Computed values

At the PET-OMAD-S (machine-learned potential) level, PbAg2SnS4 (I222) (remark: doubtful: it relaxed to a cell whose proportions differ from the given one's by over 8%; without LO-TO splitting) shows a highest Γ-point phonon frequency of 335 1/cm.
At the PBEsol level, PtZn7Ag (Fmm2) shows a V/N of 14.2 A^3/atom.
According to PET-OMat-S (machine-learned potential), NbPt$_{6}$Zn (P4/mmm) has a V/N of 15.6 A^3/atom.
According to DSH, C$_{18}$H$_{8}$N$_{4}$O$_{2}$ (C2/m) (pressurized to 1 GPa) has a computed direct band gap of 3.488 eV.
According to rev-vdW-DF2, α-carbon monoxide (P2$_{1}$3) (-3.6% strain applied along the [001] axis) has an optical absorption threshold at 10 per micron of 5.785 eV, a reflectivity at 589 nm of 3.375 %, an index of refraction at 589 nm of 1.450, an extinction coefficient at 589 nm of 0.000, an index of refraction at 193 nm of 1.610 and an extinction coefficient at 193 nm of 0.335. Experimentally, CO (P213) has a refractive index of 1.3 (film, at 632.8 nm, 20 K, laser interferometry).
According to PBEsol, scandium oxide (Sc$_{2}$O$_{3}$) (R$\bar{3}$) (remark: without LO-TO splitting) has a highest Γ-point phonon frequency of 647 1/cm. When Sc2O3 (Ia-3) is measured, the highest zone-centre phonon is 669 cm⁻¹ (powder, Raman).
At the HSE06 level, BeMnS$_{2}$ (I$\bar{4}$2d) (pressurized to 1.5 GPa) shows an optical absorption threshold at 10 per micron of 4.267 eV, a reflectivity at 589 nm of 16.32 %, an index of refraction at 589 nm of 2.356, an extinction coefficient at 589 nm of 0.000, an index of refraction at 193 nm of 2.812 and an extinction coefficient at 193 nm of 0.694.
At the r2SCAN-L level, C$_{10}$H$_{5}$Cl$_{2}$NO$_{2}$ (P$\bar{1}$) (pressurized to 3 GPa) (remark: doubtful) shows a harmonic average of the effective mass of holes over crystal directions of 4.652 mₑ.
According to LDA, Zr2Ir2SnAl (P-6m2) (on the lattice of Zr2Ir2GaAl) has an electronic density of states near the Fermi level (within about 0.2 eV) of 0.732 states/eV per atom.
According to HSE06, FeLuZn$_{4}$ (F$\bar{4}$3m) has a computed energy gap of 0.00 eV.
According to r²SCAN, FeMn$_{3}$Pt$_{4}$ (P2/m) (remark: doubtful: it includes the strain energy of another functional's geometry) has a formation energy of -0.54 eV/atom.
At the r²SCAN level, LiCd2ScTe4 (I-42m) shows a lowest zone-centre optic mode frequency (negative when imaginary) of 40.24 1/cm.
At the BEEF-vdW level, Al$_{3}$PdY$_{4}$ (Pmm2) shows an electronic density of states near the Fermi level (within about 0.2 eV) of 0.892 states/eV per atom.
At the MACE-MPA-0 (machine-learned potential) level, Ga$_{2}$MgPt$_{4}$Zr (Amm2) shows a lowest zone-centre optic mode frequency (negative when imaginary) of 55.72 1/cm.
According to vdW-DF3-opt2, AuHg$_{4}$ (I4/mmm) has an electronic density of states near the Fermi level (within about 0.2 eV) of 0.395 states/eV per atom.
According to vdW-DF-C09, BaO$_{6}$RhSb (P$\bar{3}$1c) (remark: doubtful: it includes the strain energy of another functional's geometry) has a formation energy of -1.64 eV/atom.